We ran PBEsol on Mg2 O6 Si1 Zr1 in No. 146 and found that its calculated lowest direct band-gap energy E$_{dir}$ is 4.657 eV.
We ran PBE on Cd2 Mg1 S1 Te2 in No. 44 and found that its volume is 31.6 Å³ per atom.
When C1 N4 Si2 in No. 41 (+2% biaxial strain in the (001) plane) is calculated with GFN1-xTB (tight binding), the elastic strain energy is 11.43 meV atom⁻¹ and the ⟨σ$_{∥}$⟩ (tension positive) is 6.321 GPa.
We ran r2SCAN on NiPt in R-3m and found that its DOS near E$_{F}$ (about ±0.2 eV) is 0.655 states/eV per atom, its Fermi velocity averaged over the Fermi surface is 5.293 10⁵ m/s, its spin polarization near E$_{F}$ is -44.60 % and its max. atomic spin moment m$_{s}$ is 0.989 μB. As measured, Ni0.5Pt0.5 (alloy, Fm-3m) has an ordered moment of 0.28 μB (for Ni, magnetic diffuse neutron scattering).
When scandium bismuth aluminum oxide (Sc$_{2}$BiAlO$_{6}$) in No. 146 is calculated with PBEsol, the effective mass of electrons is 0.88 m_e.
We ran HSE06 on rocksalt KCl in No. 225 and found that its calculated lowest direct band-gap energy E$_{dir}$ is 6.457 eV. When it is measured, the band gap is 8.5 eV (rock-salt, approximate).
When iron chloride (FeCl$_{2}$) in No. 12 (on the lattice of MnCl2) is calculated with rSCAN (remark: doubtful), the DOS near E$_{F}$ (about ±0.4 eV) is 0.814 states/eV per atom.
When Pd6SnGeSi in P-6 is calculated with PBE, the DOS near E$_{F}$ (about ±0.2 eV) is 0.218 states/eV per atom.